Computed values

With DFT-r2SCAN, we obtain for Li₇Mg₈Zn₁₈Ga₇O₄₀ (P1) a net spin moment of 0.0 μ_B/atom.
With DFT-r2SCAN, we obtain for La2Y68Hf3Mo11O144 (P-1) a net spin moment of 0.0 μ_B/atom.
Calculations on Li3SF (Pm-3m) with DFT-r2SCAN yield a net spin moment of 0.0 μ_B/atom.
With DFT-r2SCAN, we obtain for Cs₂NaGdHF₅ (Amm2) (remark: the magnetic order is undecided) a net spin moment of 0.7 μ_B/atom.
Calculations on BaSnO₂ (P2₁/c) with DFT-r2SCAN yield a net spin moment of 0.0 μ_B/atom.
Calculations on Hf₆Sb₂N (P2₁2₁2) with DFT-r2SCAN yield a net spin moment of 0.0 μ_B/atom.
With DFT-r2SCAN, we obtain for La2YO3 (P-3m1) a net spin moment of 0.0 μ_B/atom.
With DFT-r2SCAN, we obtain for erbium monosilicide (Cmcm) (remark: 4f moments left out) a net spin moment of 0.0 μ_B/atom.
Calculations on Cu₂Ti₃O₇ (P1̄) with r2SCANh yield a net spin moment of 0.0 μ_B/atom.
Calculations on Zr₃TiSn₄O₁₂ (R3̄) with DFT-r2SCAN yield a net spin moment of 0.0 μ_B/atom.
Calculations on Sc₂Pd₃Ga (P3̄m1) with DFT-r2SCAN yield a net spin moment of 0.0 μ_B/atom.
With DFT-r2SCAN, we obtain for Er₃Zn₆Si₂ (R3̄m) (remark: 4f moments left out) a net spin moment of 0.0 μ_B/atom.
With DFT-r2SCAN, we obtain for YNi4Si (Cmmm) a net spin moment of 0.0 μ_B/atom.
With DFT-r2SCAN, we obtain for LiCoGe₂ (Fm3̄m) a net spin moment of 0.0 μ_B/atom.
Calculations on aluminum thiophosphate (I4̄) with DFT-HSE06 yield a net spin moment of 0.0 μ_B/atom.
With r2SCAN+D4, we obtain for Bi₄Nb₄O₁₅Cl₂ (P1̄) a net spin moment of 0.0 μ_B/atom.
Calculations on Fe₂MnSn (Cmcm) with DFT-r2SCAN yield a net spin moment of 2.2 μ_B/atom. As measured, Fe2MnSn (P63/mmc) has a saturation moment per atom of 1.468 μB (polycrystal, 10 K).
Calculations on Nb₄C₂SeCl₂ (R3m) with optB86b-vdW yield a net spin moment of 0.0 μ_B/atom.
With DFT-r2SCAN, we obtain for Mg₂₀PdZr₉O₄₀ (C2/m) a net spin moment of 0.0 μ_B/atom.
With DFT-r2SCAN, we obtain for Fe₂NiSi₃ (P2₁2₁2₁) a net spin moment of 0.0 μ_B/atom.
Calculations on Y₉Hf₁₀N₂₀ (P1̄) with DFT-r2SCAN yield a net spin moment of 0.0 μ_B/atom.
Calculations on lithium zirconium nitride (P6₃mc) with DFT-r2SCAN yield a net spin moment of 0.0 μ_B/atom.
Calculations on HgCd₂F₆ (P3₁12) with r2SCAN+rVV10 yield a net spin moment of 0.0 μ_B/atom.
Calculations on Y₂CoOs₃Si₄ (P4₂/nnm) with DFT-r2SCAN yield a net spin moment of 0.0 μ_B/atom.